First-principles data

bcc Ta by r2SCAN → volume per atom 18 Å3/atom [lab value: volume = 18.01 Å³/atom (diffraction)]
ZrTiTa<sub>2</sub>Si<sub>3</sub>Ge (space group Pm), periodic 1/1 multilayer by PET-MAD-S 1.6 (machine-learned potential) → volume per atom 17 Å3/atom